At the r2SCAN+SOC level, AgCl₆Fr₂Sc (space group Fm3̄m) shows a r2SCAN gap with the coupling of 3.60 eV.
According to r2SCAN+SOC, Nb2Ni3S8 (space group Pbam) has a r2SCAN gap with the coupling of 0.48 eV.
According to r2SCAN+SOC, beta-lithium gallate has a r2SCAN gap with the coupling of 3.97 eV. Experimentally, LiGaO2 (Pna21) has an optical gap of 5.6 eV (at an unstated temperature, on a sample made by ion exchange).
According to r2SCAN+SOC, Ag₄Mo₅O₁₇ (space group P1̄) has a r2SCAN gap with the coupling of 1.74 eV.
At the r2SCAN+SOC level, F₆Na₂PbSr (space group R3) shows a r2SCAN gap with the coupling of 4.89 eV.
According to r2SCAN+SOC, As₂Na₂Se₅ (space group C2/m) has a r2SCAN gap with the coupling of 0.36 eV.
According to r2SCAN+SOC, CaHfO₇Ti₂ (space group P1̄) has a r2SCAN gap with the coupling of 3.39 eV.
At the r2SCAN+SOC level, B₇Na₃O₁₂ (space group P1̄) shows a r2SCAN gap with the coupling of 5.54 eV.